At the LDA level, Al4MgY (space group Immm) shows a D(E) averaged from about 0.2 eV below to about 0.2 eV above EF of 0.360 states/eV per atom.
According to r2SCAN+rVV10, a neutral silver interstitial in Ag3CuF8 (space group R-3m) (periodic cell with 24 atoms) has a total spin magnetic moment of the cell of 1 μB and a largest local spin magnetic moment μ_spin of 1.055 μB.
According to r²SCAN, substitutional sulfur on the phosphorus site in ordered In0.25Ga0.75P0.25As0.75 (space group P3m1) (1 out of 4) has a ΔE_sub of 0.33 eV.
According to r²SCAN, TaW8Zr3 (space group P3m1) has a transverse acoustic velocity vT in polycrystalline form of 2.497 km s⁻¹ and a ΘD (elastic) of 316.6 K.
According to r2SCAN+rVV10, substitutional bismuth on the germanium site in Al4Ba2Ga3Ge (space group P-4m2) (1 out of 4) has a D(E) averaged from about 0.4 eV below to about 0.4 eV above EF of 0.236 states/eV per atom.
At the vdW-DF3-opt2 level, substitutional tellurium on the selenium site (site 7 of 8) in ordered Hf0.25Zr0.5Ti0.25Se2 (space group P3m1) (1 out of 32) shows a ΔE_sub of 0.87 eV.
According to HSE06, a thin (100)-oriented layer of MoV6 (approx. thickness: 9 Å, orientation: {332} (parent cubic basis), substitution: Nb for outermost V) has a work function Φ of 3.63 eV.
At the HISS level, the (100) surface plane of PSU (space group P4/nmm) (slab thickness = 9.3 Å) shows a net magnetic moment μ of 0.83 μ_B/atom.
According to r2SCAN+SOC, a neutral selenium vacancy defect (next to 3 Cu and 1 Si) in Cu2Se3Si (space group Imm2) (relative to the pure elements, supercell of 30 atoms) (remark: doubtful: it includes the strain energy of another functional's geometry) has an energy of formation of 2.17 eV.
According to WC, the (100) surface of BaNi3P2 (space group C2/m) (6.6 Å film) has a work function Φ of 1.92 eV.
According to HSEsol, eta2-AlCu (space group C2/m) has a D(E) averaged from about 0.4 eV below to about 0.4 eV above EF of 0.173 states/eV per atom.
According to MACE-MPA-0 (machine-learned potential), a neutral aluminum vacancy defect (site 2 of 3) in Al4Au3GeLa2 (space group P-4m2) (relative to the pure elements, supercell of 30 atoms) has an energy of formation of 1.76 eV.
According to HSE06, Au3Ca2Sn2 (space group C2/m) has a D(E) averaged from about 0.4 eV below to about 0.4 eV above EF of 0.266 states/eV per atom.
According to PBEsol, the (100) surface of CsNa2CuS2 (space group I4/mmm) (9.9 Å film) has an ionization potential of 3.61 eV.
At the HSE06 level, the (100) surface plane of GePd4 (space group Cmmm) (slab thickness = 8.0 Å) (remark: doubtful: it includes the strain energy of another functional's geometry) shows a surface energy γ of 1.21 J/m².
At the optB88-vdW level, HfInIr2 (space group I4/mmm) (remark: doubtful: it includes the strain energy of another functional's geometry) shows an E_form of -0.63 eV atom⁻¹.
At the HSE06 level, a thin (100)-oriented layer of FeO6Sb2 (thickness ≈ 9 Å) shows a calculated bandgap energy of 0.00 eV.
According to HSE06, substitutional cadmium on the indium site in AuBaInZn (space group R3m) (1 out of 8) has a D(E) averaged from about 0.4 eV below to about 0.4 eV above EF of 0.544 states/eV per atom.
According to HSE06, the (10-10) surface plane of ordered W0.625Mo0.375 (space group R32) (slab thickness = 8.2 Å) (remark: doubtful: it includes the strain energy of another functional's geometry) has a surface energy γ of 3.82 J/m².
According to PBEsol, a thin (100)-oriented layer of AgTiZr (approximately 9 Å thick, with Li on the outermost Ag sites) has a work function Φ of 3.21 eV.
At the HSE06 level, substitutional phosphorus on the magnesium site in zinc blende MgTe (1 out of 16) shows a calculated max. energy gap near EF of 1.310 eV, a calculated highest occupied to lowest unoccupied eigenvalue gap of 1.310 eV, a total spin magnetic moment of the cell of 1 μB and a largest local spin magnetic moment μ_spin of 0.486 μB. Experiment gives undoped MgTe (F-43m) a band gap of 3.5 eV (quoted in the Experimental column of Table 1).
At the MS0 level, substitutional barium on the yttrium site in Al6GaN8Y (space group P-42m) (1 out of 4) shows a calculated max. energy gap near EF of 2.208 eV and a calculated highest occupied to lowest unoccupied eigenvalue gap of 0.201 eV.
At the mBEEF level, the (001) surface plane of Hf2Sn (space group I4/mmm) (slab thickness = 14.4 Å) shows a work function Φ of 3.92 eV.
According to PBEsol+DMFT, a neutral oxygen vacancy defect (site 5 of 8) in HfNbO8Ti2 (space group Pmm2) (periodic cell with 24 atoms) has a largest long-lived d-shell local moment in the paramagnetic state of 0.538 μB and a largest instantaneous d-electron local moment of 1.541 μB.